First-principles data

When AuCd (space group #187) is calculated with r²SCAN, the average volume per atom is 19 Å³ per atom. As measured, AuCd (Pm-3m) has a volume of 18.30 Å³/atom (diffraction).

When chalcopyrite CdSiAs2 (space group I-42d) (gap: HSE06, wavelength: 589, thickness: 500) is calculated with r²SCAN+rVV10, the theoretical EP at the smallest direct gap is 5.02 eV.

We ran r²SCAN+rVV10 on CsSn2Br5 (space group I4/mcm) and found that its E_f is -1.2 eV per atom.

We ran HSE06, of the electrons alone, at long wavelengths on wurtzite BP (space group P63mc) and found that its optical birefringence is 0.076 and its index of refraction is 2.880. Experimentally, BP (F-43m) has a refractive index of 3.26 (at 514.5 nm, 298 K, Brewster angle).